First-principles data

Calculations on PdCu3Au [Cm] with PET-OMAD-S (machine-learned potential) yield a volume per atom of 13.2 Å³ per atom.
Calculations on Nb2Ir2GaBi [I-42d] with PBEsol yield a volume per atom of 19.2 Å³ per atom.
Calculations on Cd2YAg [Imm2] with PBEsol yield a volume per atom of 20.9 Å³ per atom.
Calculations on TaCrGaC [P-3m1] with PBEsol yield a volume per atom of 12.4 Å³ per atom.
Calculations on Cs4AgAuBi2 [C2/m] with PBEsol yield a volume per atom of 42.1 Å³ per atom.
With r2SCAN, we obtain for CoAu2CuSn4 [P3m1] a volume per atom of 20.0 Å³ per atom.
Calculations on Sc3Zn2In [P4/mmm] with PBEsol yield a volume per atom of 19.2 Å³ per atom.
With SCC-DFTB (tight binding), we obtain for 4H-elemental silver [P6_3/mmc] a volume per atom of 19.3 Å³ per atom. As measured, it has a volume of 18.04 Å³/atom (diffraction).